| compound | space group | case | functional | remark | theoretical band gap [eV] | lab value |
|---|---|---|---|---|---|---|
| hexagonal zinc(II) selenide | - | (11$\bar{2}$0)-plane biaxial strain: +2% | LDA | - | 1.14 | unstrained ZnSe (P63mc): band gap = 2.79 eV (single crystal, 295 K, photoconductivity maximum) |
| ordered Ba$_{1.5}$Sr$_{0.5}$HfSe$_{0.5}$S$_{3.5}$ | No. 1 | - | LDA | - | 2.60 | - |
| RhNiCu intermetallic | No. 156 | - | PBEsol+SOC | - | 0.00 | - |
| IrPtAl$_2$ intermetallic | No. 67 | cell parameters taken from IrCuAl$_2$ | r2SCAN+D3(BJ) | - | 0.00 | - |
| K2HgSnSe4 | I-42m | - | r2SCAN+SOC | - | 1.89 | K2HgSnSe4 (tetragonal): band gap = 2.01 eV |
| pyrochlore Lu$_2$V$_2$O$_7$ | No. 227 | - | HSE06 | doubtful | 2.06 | - |
| ordered Cd$_{0.6}$Zn$_{0.4}$S$_{0.8}$Te$_{0.2}$ | No. 160 | - | PBEsol+U | - | 0.35 | - |
| LaYCN$_2$O$_2$ | No. 156 | - | evGW0@PBEsol | - | 5.56 | - |
| AgGaTe$_2$O$_8$ | No. 12 | - | r2SCAN50 | - | 5.92 | - |
| Hg7S4Te3 | R3m | - | r2SCAN | - | 0.00 | - |
| scandium lutetium aluminum oxide (ScLu$_2$AlO$_6$) | No. 12 | - | r2SCAN | - | 4.53 | - |
| Sr$_3$PBr$_3$ | No. 221 | - | HISS | - | 2.58 | - |
| ordered Cs$_{1.5}$Na$_{0.5}$Mo$_{0.5}$W$_{0.5}$O$_4$ | No. 156 | (0001)-plane biaxial strain: +0.5% | RS-DDH | - | 7.92 | - |
| TiSiC$_2$ | No. 160 | (0001)-plane biaxial strain: -1% | HSE06 | - | 1.69 | - |
| half-Heusler yttrium platinum antimonide | - | uniaxial [111] strain of -2.25%, laterally clamped | HSE06 | - | 0.79 | unstrained YPtSb (F-43m): band gap = 0.16 eV (high-temperature resistivity) |
| β-strontium dibromide | - | - | SCAN0 | - | 6.33 | - |
| ordered Cs$_{0.5}$Rb$_{0.5}$CaAs | No. 99 | - | r2SCAN | - | 1.76 | - |
| GeSi$_2$ | No. 141 | (001)-plane biaxial strain: +0.8% | HSE06 | - | 0.94 | - |
| Ni$_3$AgAu$_2$In$_6$ intermetallic | No. 148 | +4.5% biaxial strain parallel to (0001), zero out-of-plane strain | r2SCAN+SOC | - | 0.00 | - |
| zirconium hafnium nitride (Zr$_2$HfN) | No. 71 | cell parameters taken from Zr$_2$TiN | PBEsol | - | 0.00 | - |
| zirconium titanium carbide (Zr$_2$TiC$_3$) | No. 71 | - | LDA | - | 0.00 | - |
| LaCu$_2$In$_3$ intermetallic | No. 191 | - | HSE06 | - | 0.00 | - |
| ordered Mg$_{0.2}$Cd$_{0.4}$Hg$_{0.4}$Se | No. 119 | -2.4% axial strain in the [110] direction | r2SCAN+rVV10+SOC | - | 0.35 | - |
| MgZrCuAg intermetallic | No. 216 | cell parameters taken from MgZrAuAg | r2SCAN | - | 0.00 | - |